Simulation summary

MACE-MPA-0 (machine-learned potential) predicts that Co1 Ta1 [Cmcm, No. 63] has a formation energy from the elements of -0.23 eV per atom.
r2SCAN meta-GGA gives cubic perovskite lanthanum cobaltite (remark: doubtful) a largest atomic spin magnetic moment of 1.548 μ_B.
DFT (PBEsol) gives Al1 As1 Co2 Ta2 [Ama2, No. 40] a theoretical energy band gap of 0.76 eV.
vdW-DF-C09 gives Cu1 La3 S7 Zr1 [P6_3, No. 173] (+1.2% biaxial strain parallel to (10-10)) a theoretical lowest direct bandgap of 1.954 eV.
HSE06 hybrid DFT predicts that Ge2 Mo1 Zr2 [P4/mbm, No. 127] (using the Ti2MoGe2 cell parameters) has a bulk modulus of 288 GPa.
HSEsol predicts that Eu2 H6 Zn1 [P-3m1, No. 164] has a net magnetization of 1.56 μB/atom.
HSE06 hybrid DFT gives Al4 Ni5 W1 [P4/mmm, No. 123] (+1.5% biaxial strain parallel to (001)) a volume of 12.1 Å³ per atom.
HSE06 hybrid DFT predicts that Cl1 Ho1 O4 Sb2 [P4/mmm, No. 123] has a directional harmonic mean hole mass ⟨1/mh*⟩⁻¹ of 0.766 m0 and a largest atomic spin magnetic moment of 3.957 μ_B.
HSE06 hybrid DFT predicts that delafossite LaCuO2 (-1.6% biaxial strain parallel to (10-10)) (remark: doubtful) has a directional harmonic mean hole mass ⟨1/mh*⟩⁻¹ of 2.757 m0.
r2SCAN meta-GGA predicts that Co6 Fe1 Hf2 [C2/m, No. 12] (+3% biaxial strain parallel to (010)) has a theoretical energy band gap of 0.00 eV.
B3PW91 gives Al4 As3 Ga2 Sb3 [P3m1, No. 156] a theoretical energy band gap of 0.96 eV.
HSE06 hybrid DFT predicts that Ir1 Mg1 Sc2 [P4/mmm, No. 123] (+0.5% biaxial strain parallel to (110)) has a theoretical energy band gap of 0.00 eV.
PET-OMAD-S (machine-learned potential) gives Hf4 Rh1 Zr1 [P4/mmm, No. 123] a formation energy from the elements of -0.27 eV per atom.
r2SCAN meta-GGA predicts that Al4 In2 Nd1 Y1 [P4/mmm, No. 123] has a volume of 21.4 Å³ per atom.
PBEsol+DMFT predicts that NiPbTeO6 [P312] has a long-time d-shell moment in the paramagnet (maximum over sites) of 0.000 μ_B and a maximum instantaneous local moment of a d shell of 1.200 μ_B.
In experiments on LiGaO2 (Pna21), the volume is 10.75 Å³/atom (diffraction). HSE06 hybrid DFT gives LiGaO2 [R-3m] a volume of 10.8 Å³ per atom.
AM05 gives Co2 Ge3 V3 W1 [Amm2, No. 38] a N(E) within ~0.2 eV of EF of 0.916 states/eV per atom.
MACE-MPA-0 (machine-learned potential) predicts that Ba2UCrO6 [Fm-3m] has a volume of 14.8 Å³ per atom.
GW (G0W0 from HSE06) gives ordered K0.5Na0.5Zn0.5Cd0.5Sb0.5P0.5 [P3m1, No. 156] a theoretical energy band gap of 1.14 eV.
HSE06 hybrid DFT gives AgIn4I5 [R-3m] a C44 of 8.53 GPa.
rVV10 gives C20H16Br4FeS8Se8 [P-1] (-1% uniaxial strain along [010]) a net magnetization of 0.08 μB/atom.
rev-vdW-DF2 gives WMo2S2Se4 [Cm] (-3.6% biaxial strain in the (001) plane) a volume of 18.8 Å³ per atom.
r2SCAN meta-GGA predicts that As3 In1 S6 [Cmc2_1, No. 36] has a volume of 25.8 Å³ per atom.
HSE06+D3 predicts that thiophosphoryl fluoride [Pmn2_1, No. 31] (pressurized to 8 GPa) has a unit-cell edge length a of 5.786 Å, a cell length b of 5.485 Å, a c-axis length of 4.329 Å, a mass per unit volume of 2.901 g/cc and an average distance from each atom to its closest neighbor of 1.592 Å.
HSE06 hybrid DFT predicts that SrPbMo2O8 [I-4] (-0.8% uniaxial strain along [001]) has a unit-cell edge length a of 5.462 Å, a c-axis length of 12.01 Å, a mass per unit volume of 5.699 g/cc, an average distance from each atom to its closest neighbor of 1.904 Å, a distance from lead to the closest atom in its first coordination shell of 2.613 Å and a d_max from Pb to its first coordination shell of 2.663 Å.
r2SCAN meta-GGA predicts that ordered Hf0.5Zr0.25Ti0.25O2 [P-42m, No. 111] (+1% biaxial strain in (001), no Poisson relaxation) (remark: doubtful) has an electron effective mass of 2.03 m0.
r2SCAN meta-GGA gives ordered Mg0.5Cd0.5Se [I-42d, No. 122] (using the MgHgSe2 cell parameters) a theoretical energy band gap of 2.09 eV.
PET-OMat-S+D3(BJ) (machine-learned potential) predicts that ErSBr [Pmmn] (remark: doubtful: the cell is unstable against strain in DFT) has a VRH shear modulus G of 16.90 GPa, a VRH Young's modulus of 41.10 GPa and a VRH Poisson's ratio of 0.216.
PET-OMat-S (machine-learned potential) gives Al3 Cu1 Pt1 [Imm2, No. 44] a VRH shear modulus G of 30.88 GPa, a VRH Young's modulus of 85.46 GPa, a VRH Poisson's ratio of 0.384, a longitudinal acoustic velocity (polycrystalline average) of 4.607 km/s, a transverse sound velocity vt of the polycrystalline aggregate of 2.002 km/s and a Debye temperature (elastic) of 275.2 K.
r2SCAN meta-GGA predicts that In1 Ru2 Ta1 [Fm-3m, No. 225] has a volume of 15.8 Å³ per atom.
DFT (PBEsol) predicts that Ta4 Ti1 W5 [P4/mmm, No. 123] has a volume of 16.3 Å³ per atom.
DFT (PBEsol) predicts that U2NiCdSn2 [P-6m2] has a mass per unit volume of 11.93 g/cc, an average distance from each atom to its closest neighbor of 2.733 Å, a unit-cell edge length a of 4.892 Å, a c-axis length of 5.939 Å and a ⟨dNN⟩ (Cd site, 11-fold coordination) of 3.107 Å.